Q: What does HSE06 give for CaTi2N2Cl4 (space group C2/m)?
A: The theoretical band gap is 3.12 eV.

Q: What does r²SCAN+rVV10 give for monoclinic TaI₄ (tantalum(IV) iodide) (space group C2/m)?
A: The theoretical band gap is 0.70 eV.

Q: What does an optimally tuned hybrid give for orthorhombic AlCl₂F (space group Immm)?
A: The theoretical band gap is 9.11 eV.

Task: estimate the DD-r²SCANH result for tetragonal B₂O₃ (diboron trioxide) (space group I4̄2d).
Answer: theoretical band gap 11.90 eV
Experiment gives B2O3 (phase not stated) a band gap of 9.0 eV.

Q: What does r2SCAN give for monoclinic Cs₄Al₆O₁₁ (space group C2/m)?
A: The theoretical band gap is 4.47 eV.

Q: What does HSE06 give for rhombohedral TlGeI₃ (space group R3m)?
A: The theoretical band gap is 1.44 eV.

Task: estimate the LDA result for hexagonal Th₇Co₃ (space group P6₃mc).
Answer: theoretical band gap 0.00 eV
In experiments on it, the band gap is 0 eV (a metal, no gap).

Task: estimate the HSE06 result for cubic CsLiSO₄ (lithium caesium sulphate) (space group F4̄3m).
Answer: theoretical band gap 7.07 eV

Task: estimate the r2SCAN result for hexagonal CeAl₂ (cerium dialuminide) (space group P6/mmm).
Answer: theoretical band gap 0.00 eV
As measured, CeAl2 (Fd-3m) has a band gap of 0 eV (a metal, no gap).

Task: estimate the r2SCAN result for elpasolite Cs₂NaBiF₆.
Answer: theoretical band gap 5.57 eV

Q: What does DD-r²SCANH with spin-orbit coupling give for monoclinic LuAgMg₃S₅ (space group Cm)?
A: The theoretical band gap is 3.41 eV.

Task: estimate the r2SCAN result for rhombohedral MgThO₃ (space group R3c).
Answer: theoretical band gap 5.25 eV